{"formula": "La3Fe2In3", "sg": "C2/m", "xc": "DFT (r2SCAN)", "logarithmic volume derivative of the magnetic moment": 0.99, "K [GPa]": 50.3}
{"formula": "vanadium(IV) selenide (VSe₂)", "sg": "R-3m, rhombohedral", "experimental value": "VSe2 (1T trigonal, P-3m1): bulk modulus = 46.5 GPa (300 K, high-pressure powder x-ray diffraction)", "xc": "r2SCAN+rVV10", "logarithmic volume derivative of the magnetic moment": 0.50, "K [GPa]": 32.7}
{"formula": "Pt₂TiV", "sg": "P4/mmm, tetragonal", "xc": "DFT (r2SCAN)", "logarithmic volume derivative of the magnetic moment": 1.55, "K [GPa]": 214}
{"formula": "LuNi₂O₄", "sg": "Fd-3m, cubic", "xc": "r2SCAN+U", "logarithmic volume derivative of the magnetic moment": 0.56, "K [GPa]": 171}
{"formula": "CoGaIr₂", "sg": "Fm-3m, cubic", "xc": "DFT (r2SCAN)", "logarithmic volume derivative of the magnetic moment": 0.70, "K [GPa]": 256}
{"formula": "Se₄Yb₂Zn", "sg": "Fd-3m, cubic", "xc": "r2SCAN+rVV10", "logarithmic volume derivative of the magnetic moment": -0.19, "K [GPa]": 61.6}
{"formula": "CoGa₂MnPt₂Ti₂", "sg": "P-4m2, tetragonal", "xc": "DFT (r2SCAN)", "logarithmic volume derivative of the magnetic moment": 0.84, "K [GPa]": 159}
{"formula": "MnSc₃Se₆", "sg": "R3, rhombohedral", "xc": "DFT (r2SCAN)", "logarithmic volume derivative of the magnetic moment": 0.57, "K [GPa]": 67.0}
{"formula": "Cu₄Ga₄Ti₃", "sg": "Immm, orthorhombic", "xc": "DFT (r2SCAN)", "logarithmic volume derivative of the magnetic moment": 3.37, "K [GPa]": 132}
{"formula": "Fe₂MgPd₉", "sg": "P4/mmm, tetragonal", "xc": "DFT (r2SCAN)", "logarithmic volume derivative of the magnetic moment": 0.19, "K [GPa]": 168}
{"formula": "Fe₇Ge₆Y₄", "sg": "Im-3m, cubic", "xc": "DFT (r2SCAN)", "logarithmic volume derivative of the magnetic moment": 0.87, "K [GPa]": 93.6}
{"formula": "Ca₃InNi₈", "sg": "R3m, rhombohedral", "xc": "DFT (r2SCAN)", "logarithmic volume derivative of the magnetic moment": 5.16, "K [GPa]": 112}
{"formula": "CoMg₂RhSb₂", "sg": "Ibam, orthorhombic", "xc": "DFT (r2SCAN)", "logarithmic volume derivative of the magnetic moment": 1.28, "K [GPa]": 83.7}
{"formula": "Cr₃FeZr₂", "sg": "Amm2, orthorhombic", "xc": "DFT (r2SCAN)", "logarithmic volume derivative of the magnetic moment": 2.17, "K [GPa]": 86.0}
{"formula": "C₃MnS₆Ta₆", "sg": "C2/m, monoclinic", "xc": "DFT (r2SCAN)", "logarithmic volume derivative of the magnetic moment": 0.17, "K [GPa]": 98.1}
{"formula": "FeIrO₈Sr₄", "sg": "Cmmm, orthorhombic", "xc": "r2SCAN+U", "logarithmic volume derivative of the magnetic moment": 0.03, "K [GPa]": 129}